With SCAN+rVV10, we obtain for a nanosheet of In3Se4 a N(E) within ~0.4 eV of EF of 0.174 states/eV per atom.
With DFT (r2SCAN), we obtain for NiPt3Fe4 (P4/mmm) a stiffness matrix element C13 of 163.7 GPa, a stiffness matrix element C33 of 302.2 GPa, a stiffness matrix element C44 of 100.9 GPa, a largest single-site spin moment (m_max) of 3.258 μB, a Poisson's ratio (Voigt–Reuss–Hill average) of 0.323 and a polycrystalline P-wave velocity of 4.859 km s⁻¹.
With MACE-MPA-0 (machine-learned potential), we obtain for ordered Nb2W0.5Mo0.5 (P2/m) a mean atomic volume of 17.3 Å^3/atom.
With DFT (PBEsol), we obtain for BaAu3Si (P4/nmm) an E_f of -0.56 eV atom⁻¹.
With HISS, we obtain for the (110) surface plane of RhMnZr2 (P4/mmm) (t_film = 4.5 Å) a calculated VBM–CBM gap of 0.00 eV.
Calculations on Na2HOBr (P2_1/m) with hybrid DFT (HSE06) yield a length of lattice vector a of 6.321 Å, a cell length b of 3.748 Å, a unit-cell edge length c of 7.535 Å, a ρ_calc of 2.789 g cm⁻³, an average nearest-neighbor distance of 1.880 Å and a β (conventional cell) of 107.7 degrees.
With DFT (PBEsol), we obtain for Co2Sc5Te (Fmmm) a N(E) within ~0.4 eV of EF of 0.978 states/eV per atom.
With optB88-vdW, we obtain for N substituting for S (site 2 of 3) in Pt4S3Se4Te (P1) (1 in 6) a calculated electronic gap between occupied and empty levels of 0.000 eV.
With OFR2, we obtain for Pb2GeTe3 (C2/m) a mean atomic volume of 31.0 Å^3/atom.
With DFT (r2SCAN), we obtain for AlZn4Pt2Si (P-6m2) a N(E) within ~0.2 eV of EF of 0.142 states/eV per atom.
With mTASK, we obtain for ordered Mg0.5Zn0.5S0.5Se0.5 (Cm) a calculated maximum gap around the Fermi energy of 4.105 eV and a calculated electronic gap between occupied and empty levels of 4.105 eV.
With EAM (force field), we obtain for PtCo2Fe (I-4m2) a B0 of 186 GPa.
With LAK, we obtain for a neutral Au vacancy defect (Vac_{Au}) in Sn3Au2 (P6_3/mmc) (40-atom supercell) a N(E) within ~0.4 eV of EF of 0.381 states/eV per atom.
Calculations on a neutral N-on-C antisite (N_{C}) (site 1 of 2) in AlNb3C2N2 (P3m1) (32-atom supercell) with vdW-DF-cx yield a N(E) within ~0.4 eV of EF of 0.436 states/eV per atom.
Calculations on the (110) surface plane of ZnPdLa3 (C2/m) (t_film = 10.4 Å) with DFT (PBEsol) yield a workfunction of 2.92 eV.
With DFT (LDA), we obtain for the (110) surface plane of Pt5Ru3 (P4/mmm) (t_film = 3.8 Å) (remark: doubtful) a N(E) within ~0.2 eV of EF of 1.394 states/eV per atom.
Calculations on the (101) surface plane of YLa2Sb2 (P4/mbm) (t_film = 7.7 Å) with optPBE-vdW (remark: doubtful: the gap is so narrow that the bands may be crossed or inverted) yield a calculated min. direct gap of 0.071 eV.
Calculations on Ni2LaO4 (C2/c) with N12 yield a largest single-site spin moment (m_max) of 0.400 μB.
With DFT (r2SCAN), we obtain for the (10-10) surface of FeCo4Pt (P6/mmm) (6.9 Å film) a workfunction of 4.32 eV.
Experiment gives bulk CrB2 (P6/mmm) a band gap of 0 eV (a metal, no gap). With PBEsol+DMFT, we obtain for the (11-20) surface plane of CrB2 (R-3m) (t_film = 4.3 Å) a calculated VBM–CBM gap of 0.00 eV.
Calculations on a (101) slab of Al4AuPd (approx. thickness: 14 Å, orientation: {111} (parent cubic basis), substitution: Sn for outermost Al) with hybrid DFT (HSE06) yield a calculated VBM–CBM gap of 0.00 eV.
Calculations on YLaO2Te (I4mm) with MACE-MPA-0 (machine-learned potential) yield a Voigt–Reuss–Hill shear modulus of 36.71 GPa, a Hill Young's modulus EH of 96.45 GPa, a stiffness matrix element C11 of 170.6 GPa, a stiffness matrix element C12 of 49.52 GPa, a stiffness matrix element C13 of 51.46 GPa and a stiffness matrix element C33 of 135.0 GPa.
Calculations on Cr replacing Zn (Cr_{Zn}) (4-fold site) in Mo3Zn2O8 (P6_3mc) (1/4 substitution) with DFT (r2SCAN) (remark: doubtful: this method may have relaxed the cell to another structure than the given one) yield a substitution energy E_sub of 0.23 eV.
With WC, we obtain for a (11-20) slab of ZnLa3N (thickness: approx. 11 Å, indexing: ordered cell, substitution: Lu for outermost La) a workfunction of 1.90 eV.